We ran PET-OMAD-S (machine-learned potential) on InAg7O4 (C2/m, monoclinic) (+0.75% biaxial strain in the (001) plane) and found that its mean atomic volume is 17.4 Å3/atom.

When Ba3Mo2O7 (I4/mmm) (-3% biaxial strain in the (110) plane) is calculated with GGA-PBEsol, the mean atomic volume is 13.8 Å3/atom.

We ran HSEsol on ScInN2 (R3m, rhombohedral) and found that its calculated min. direct gap is 2.159 eV.

Measurements on ZrO2 (Fm-3m) find a Young's modulus of 200 GPa (cubic, ceramic, 293 K), a C11 of 410 GPa (cubic, single crystal, Y2O3-stabilised, 4-20 wt% Y2O3) and a C12 of 110 GPa (cubic, single crystal, Y2O3-stabilised, 4-20 wt% Y2O3). Measurements on ZrO2 (phase not stated) find a shear modulus of 95 GPa (ceramic, 298 K, dense, CaO-stabilised). We ran r²SCAN+rVV10 on fluorite zirconia and found that its hole conductivity effective mass (directional harmonic mean) is 0.705 m_0, its G_Hill is 116.4 GPa, its E_VRH is 304.1 GPa, its elastic stiffness coefficient c11 is 561.5 GPa and its elastic stiffness coefficient c12 is 112.2 GPa.

We ran HSE06@PBE on HfZrSnS6 (P3m1) (+2% biaxial strain in the (0001) plane) and found that its calculated E_gap is 1.77 eV.

When Hf2Zr3VN6 (C2) (+3% uniaxial strain along [010], other dimensions held) is calculated with GGA-PBE, the DOS within ~0.4 eV of E_F is 0.375 states/eV per atom.

We ran vdW-DF-C09 on TaNbC2 (P3m1, trigonal) (on the lattice of TaNbN2) and found that its DOS within ~0.2 eV of E_F is 0.666 states/eV per atom and its mean Fermi velocity ⟨v_F⟩ is 3.849 10⁵ m/s.

When In4S5Se (C2) (+2.4% biaxial strain in the (010) plane) is calculated with SevenNet-0+D3(BJ) (machine-learned potential), the strain energy E_s is 5.668 meV per atom and the average in-plane normal stress (+ tensile, − compressive) is 1.595 GPa.

When Ge3Si7 (R3m, rhombohedral) is calculated with GFN1-xTB (tight binding) (remark: doubtful: the gap is so narrow that the bands may be inverted), the electron effective mass is 0.31 m_0.

When SnSi3CGe3 (Cm, monoclinic) (+1.5% biaxial strain in the (010) plane, other dimensions held) is calculated with GFN1-xTB (tight binding), the DOS within ~0.2 eV of E_F is 0.118 states/eV per atom, the strain energy E_s is 5.010 meV per atom and the average in-plane normal stress (+ tensile, − compressive) is 2.521 GPa.

We ran TPSS on C54-titanium disilicide (at 9 GPa) and found that its DOS within ~0.2 eV of E_F is 0.348 states/eV per atom.

When calcium phosphide (P-3m1, trigonal) (-2% uniaxial strain along [11-20]) is calculated with DFT-LDA, the electron effective mass is 0.71 m_0.

Experimentally, unstrained TiSe2 (P-3m1) has a volume of 21.60 Å³/atom (diffraction). We ran rev-vdW-DF2 on 1T-titanium diselenide (-2% biaxial strain in the (0001) plane) and found that its mean atomic volume is 20.8 Å3/atom.

In the lab, V (Im-3m) at ambient pressure shows a plasma energy of 5.29 eV (from infrared Drude fit, optical). We ran GGA-PBE on vanadium (Im-3m, cubic) (at 10 GPa) and found that its DOS within ~0.2 eV of E_F is 1.682 states/eV per atom, its mean Fermi velocity ⟨v_F⟩ is 4.145 10⁵ m/s, its ħω_p (directional average) is 8.518 eV and its (ρλ)_avg over directions is 3.336 10⁻¹⁶ Ω m².

We ran r²SCAN on BAlP2 (R3m, rhombohedral) and found that its calculated E_gap is 0.72 eV.

We ran PET-OMat-S (machine-learned potential) on PbSi2C3 (P63mc, hexagonal) and found that its bulk modulus B is 151 GPa.

We ran GGA-PBE on MgZnGe2O6 (R3) (+1.6% uniaxial strain along [0001]) and found that its calculated E_gap is 2.94 eV.

When MnCoFe2 (C2/m) is calculated with GGA-PBEsol (remark: doubtful), the net magnetization is 0.56 μ_B/atom.

We ran r²SCAN on TlTi5Se8 (C2/m, monoclinic) (at 3 GPa) and found that its DOS within ~0.4 eV of E_F is 0.644 states/eV per atom.

We ran GGA-PBE on NbW6 (C2/m, monoclinic) (+3% biaxial strain in the (001) plane) and found that its distance from Nb to its farthest first-shell neighbor is 2.864 Å and its (001) out-of-plane strain is -2.260 %.

We ran PBE+D4 on GaAl2N3 (P63mc, hexagonal) and found that its hole conductivity effective mass (directional harmonic mean) is 0.794 m_0.

We ran PBE+U on BaFe2Ga2O7 (C2/c, monoclinic) and found that its largest on-site spin moment is 4.190 μ_B.

When a sheet of WMoSe4 (+2% biaxial strain in its plane) is calculated with DFT-LDA, the calculated min. direct gap is 1.321 eV.

We ran GGA-PBEsol on WSnS4 (Cmmm) and found that its mean atomic volume is 20.9 Å3/atom.